[PBEsol] chalcopyrite silver gallium ditelluride: bulk modulus = 49 GPa [experiment: bulk modulus = 41.2 GPa (by x-ray diffraction under pressure, on a powder)]
[PBEsol] NiCuSn in I4mm: bulk modulus = 138 GPa
[Stillinger-Weber (force field)] CdHgSSe in #156: bulk modulus = 59 GPa
[MACE-MPA-0 (machine-learned potential)] N4TaTi2Zr in #99: bulk modulus = 264 GPa
[PET-OMAD-S (machine-learned potential)] Ni2Si2Y in #139: bulk modulus = 138 GPa
[Stillinger-Weber (force field)] ordered Hg0.5Cd0.5Se in #160: bulk modulus = 53 GPa
[PBEsol] B1 magnesium monosulfide, shear strain of +4.5% between the [110] and [001] directions: bulk modulus = 79 GPa [experiment: MgS (Fm-3m): bulk modulus = 78.9 GPa (powder, high-pressure equation of state)]
[PET-OMat-S (machine-learned potential)] BInPSb in #160: bulk modulus = 68 GPa